First-principles data

compound	space group	case	theory	remark	result	measured
CuCa2O3	Immm, orthorhombic	+1% biaxial strain in the (100) plane	HSE06	-	calculated electronic band gap 0.00 eV	unstrained CuCa2O3 (Immm): band gap = 1.7 eV (electron spectroscopy)
RbHS	Cmcm	-	r2SCAN	-	cell volume per atom 26.0 Å3/atom	-
AuPdAgLa	Pmmm, orthorhombic	-	HSE06	-	calculated electronic band gap 0.00 eV	-
Ta2TiSi2	P4/mbm, tetragonal	-	r2SCAN	-	average DOS within approximately ±0.2 eV of the Fermi level 0.249 states/eV per atom	-
In2B4As3Sb3	P3m1, trigonal	-	r2SCAN	-	lattice constant a 3.837 Å; c 19.34 Å; calculated density 5.812 g/cm3; average distance from each atom to its closest neighbor 2.274 Å	-
ordered SrSb0.5As2.5	Cm, monoclinic	-	HISS	-	SrSb3–SrAs3 mixing energy (C2/m endmembers as reference) 8.782 meV per atom	-
Al7Rh	P4/mmm, tetragonal	-	r2SCAN	-	cell volume per atom 15.1 Å3/atom	-
Ca4N2HI	R-3m, rhombohedral	-	HSE06	-	calculated electronic band gap 3.03 eV	-
ZnPtCoZr	F-43m, cubic	-	HSE06	-	average DOS within approximately ±0.2 eV of the Fermi level 0.283 states/eV per atom; electron spin polarization in an energy window around EF 87.44 %; VRH shear modulus G 54.88 GPa; Young's modulus (Voigt–Reuss–Hill average) 147.1 GPa; stiffness matrix element C11 194.5 GPa; stiffness matrix element C12 132.2 GPa	-
PtPbS3Te	P3m1, trigonal	-	HISS	-	calculated electronic band gap 0.00 eV	-
Ni2AuTa	I4/mmm, tetragonal	on the lattice of TaRhNi2	HSE06	-	calculated electronic band gap 0.00 eV	-
ScPd2ZnGa2	P-3m1	-	HSE06	doubtful: it includes the strain energy of another functional's geometry	E_form -0.74 eV per atom	-
cubic Laves phase Cr2Nb	-	+0.5% biaxial strain in the (001) plane	MACE-MPA-0 (machine-learned potential)	without LO-TO splitting	highest Γ-point phonon frequency 300 1/cm	-
Nb2O2IBr3	P1, triclinic	+3% uniaxial strain along [010], other dimensions held	rVV10	-	strain energy 6.303 meV per atom; longitudinal stress in uniaxial tension (+) or compression (−) 2.700 GPa	-
Ti2ZrLuP2	I4mm, tetragonal	-	OFR2	-	cell volume per atom 16.9 Å3/atom	-
SnBe2GeAs4	I-4, tetragonal	+1% biaxial strain in the (001) plane	PBEsol	without LO-TO splitting	highest Γ-point phonon frequency 545 1/cm	-
Cu2BaO3	Cmmm, orthorhombic	-	PBEsol	-	average DOS within approximately ±0.4 eV of the Fermi level 0.300 states/eV per atom	-
In2B2N3As	Pmm2, orthorhombic	-	PBEsol	-	E_form 0.02 eV per atom	-
ScAg2NaCl6	R-3, rhombohedral	+2% uniaxial strain along [1-100]	r2SCAN	-	low-frequency dielectric constant 10.1	-
AuPt5	P4/mmm, tetragonal	+2.4% biaxial strain in the (001) plane, other dimensions held	WC	-	average DOS within approximately ±0.2 eV of the Fermi level 1.579 states/eV per atom	-
GaIn3P2Sb2	C2, monoclinic	+3% biaxial strain in the (100) plane	evGW@r2SCAN	-	calculated smallest direct gap 0.572 eV	-
Lu2RuAgC	P4/mmm	-	SevenNet-0 (machine-learned potential)	-	bulk modulus B 115 GPa	-
ordered Cu5Sn0.5Ge0.5	C2/m, monoclinic	at 3 GPa	HISS	-	calculated electronic band gap 0.00 eV	-
BiCu2LaO2Se2	P4mm, tetragonal	-	LDA	-	frequency of the lowest Γ-point optical mode (negative values denote imaginary frequencies) 48.97 1/cm	-
Cd2BeSe3	Cc, monoclinic	-	r2SCAN	without LO-TO splitting	highest Γ-point phonon frequency 464 1/cm	-
RbClF	I4/mmm, tetragonal	-	PBEsol	doubtful	harmonic mean of the directional hole effective masses 3.536 m_e	-
Cd2Hg3STe4	Cm	-	HSE06	-	cell volume per atom 33.2 Å3/atom	-
LaPdSi	I41md	+2.25% uniaxial strain along [110], other dimensions held	OFR2	-	calculated electronic band gap 0.00 eV	-
GeS2	I-42d, tetragonal	+2.4% uniaxial strain along [110], other dimensions held	MACE-MPA-0 (machine-learned potential)	without LO-TO splitting	highest Γ-point phonon frequency 350 1/cm	-
SrBi2ZrO6	R-3	-	SCAN+rVV10	-	CBM effective mass 0.68 m_e	-
AuCuSc2Te4	I-42m	-	PBEsol	-	cell volume per atom 30.7 Å3/atom	-
LiSrSF	P4/nmm, tetragonal	-	PBEsol	-	cell volume per atom 17.0 Å3/atom	-